Simulation summary

| Compound | Space group | Case | observed | Method | Remark | Theoretical band gap [eV] |
|---|---|---|---|---|---|---|
| FeSi-type RuSi | - | uniaxially strained by +1.5% along [001] | unstrained RuSi (P213): band gap = 0.26 eV (electrical transport) | PBE0 | doubtful: the step to a band edge, which was taken from another method's bands, may not hold here | 1.26 |
| CdZn2S3 (cadmium zinc sulfide) | I-4m2 | - | - | r2SCAN | - | 2.03 |